{"formula": "ZrTi2FeNi2", "sg": "P2_1/m", "xc": "PBEsol", "cell length a [Å]": 2.995, "lattice parameter b [Å]": 4.102, "lattice parameter c [Å]": 13.67, "calculated density [g/cm3]": 7.142, "mean distance to the closest neighbouring atom [Å]": 2.488, "β (conventional cell) [°]": 94.03}
{"formula": "ordered GeS0.5Te0.5", "sg": "Cm", "case": "under -2% of biaxial strain in the (100) plane ({0001} on the underlying hexagonal axes)", "xc": "PBEsol", "cell length a [Å]": 7.262, "lattice parameter b [Å]": 3.902, "lattice parameter c [Å]": 6.664}
{"formula": "W3MoS8", "sg": "Pmm2", "case": "P substituting for S (site 1 of 4), 1 in 16", "xc": "PBE+D3(BJ)", "cell length a [Å]": 3.164, "lattice parameter b [Å]": 11.92, "lattice parameter c [Å]": 5.480, "average nearest-neighbor distance at the 3-coordinate dopant site [Å]": 2.419, "relative change in mean atomic volume [%]": -0.895}
{"formula": "β-HfNCl", "xc": "PBE+D3(BJ)", "cell length a [Å]": 3.564, "lattice parameter c [Å]": 27.56, "calculated density [g/cm3]": 7.490, "mean distance to the closest neighbouring atom [Å]": 2.315, "average interlayer distance d [Å]": 9.186, "measured": "a = 3.577, c = 27.711 Å (single crystal, single-crystal X-ray diffraction)"}
{"formula": "HfZr2N3", "sg": "P-3m1", "case": "F on the N site (next to 3 Hf and 3 Zr), 1 in 12", "xc": "PBEsol", "cell length a [Å]": 3.223, "lattice parameter c [Å]": 7.870, "average nearest-neighbor distance at the 6-coordinate dopant site [Å]": 2.416, "relative change in mean atomic volume [%]": 1.291}
{"formula": "GeSi2N4", "sg": "Pm", "xc": "PBEsol", "cell length a [Å]": 7.755, "lattice parameter b [Å]": 2.966, "lattice parameter c [Å]": 7.764}
{"formula": "CoNiGeSi", "sg": "P2_1", "xc": "PBEsol", "cell length a [Å]": 4.512, "lattice parameter b [Å]": 4.533, "lattice parameter c [Å]": 4.524, "calculated density [g/cm3]": 7.837, "mean distance to the closest neighbouring atom [Å]": 2.341, "β (conventional cell) [°]": 90.79}
{"formula": "Ga3P2As", "sg": "Cm", "xc": "PBE", "cell length a [Å]": 13.09, "lattice parameter b [Å]": 3.949, "lattice parameter c [Å]": 11.17, "β (conventional cell) [°]": 115.2}
{"formula": "AlAgCu2", "sg": "P2/m", "case": "Au on the Ag site, 25% Au", "xc": "PBE", "cell length a [Å]": 4.502, "lattice parameter b [Å]": 2.898, "lattice parameter c [Å]": 4.525, "average nearest-neighbor distance at the 12-coordinate dopant site [Å]": 2.729, "relative change in mean atomic volume [%]": 0.029}
{"formula": "reidite (ZrSiO4)", "sg": "I4_1/a", "xc": "PBEsol", "cell length a [Å]": 4.734, "lattice parameter c [Å]": 10.46, "calculated density [g/cm3]": 5.191, "mean distance to the closest neighbouring atom [Å]": 1.738, "shortest interatomic distance d_min [Å]": 1.658, "measured": "a = 4.734, c = 10.51 Å (diffraction), density 5.19 g/cm³ (scheelite type)"}
{"formula": "LiSrTiH6", "sg": "F-43m", "case": "V substituting for Ti, 1 in 4", "xc": "PBEsol", "cell length a [Å]": 7.542, "average nearest-neighbor distance at the 6-coordinate dopant site [Å]": 1.803, "relative change in mean atomic volume [%]": -1.011}
{"formula": "VPBr", "sg": "P6_3mc", "case": "Se on the Br site, 1 in 8", "xc": "PBE+D3(BJ)", "cell length a [Å]": 3.278, "lattice parameter c [Å]": 11.57, "average nearest-neighbor distance at the 3-coordinate dopant site [Å]": 2.509, "relative change in mean atomic volume [%]": -1.145}
{"formula": "LuYO3", "sg": "P3m1", "case": "Ba on the Lu site, under +1% of biaxial strain in the (0001) plane, 1 in 6", "xc": "PBEsol", "cell length a [Å]": 3.619, "lattice parameter c [Å]": 5.845, "average nearest-neighbor distance at the 4-coordinate dopant site [Å]": 2.523, "relative change in mean atomic volume [%]": 3.406}
{"formula": "Ta2PdS6", "sg": "C2/m", "xc": "PBE+D3(BJ)", "cell length a [Å]": 11.58, "lattice parameter b [Å]": 3.247, "lattice parameter c [Å]": 9.843, "calculated density [g/cm3]": 6.532, "mean distance to the closest neighbouring atom [Å]": 2.401, "β (conventional cell) [°]": 114.8, "measured": "a = 11.787, b = 3.272, c = 9.971 Å (diffraction, on the paper's own axes)"}
{"formula": "Sn2GeSi5", "sg": "P-42m", "case": "Ga substituting for Ge, 1 in 4", "xc": "r2SCAN", "cell length a [Å]": 5.735, "lattice parameter c [Å]": 5.781, "average nearest-neighbor distance at the 4-coordinate dopant site [Å]": 2.433, "relative change in mean atomic volume [%]": 0.019}
{"formula": "S", "sg": "P3_221", "case": "substitutional Se, 1 in 27", "xc": "PBE", "remark": "doubtful", "cell length a [Å]": 5.087, "relative change in mean atomic volume [%]": 0.752}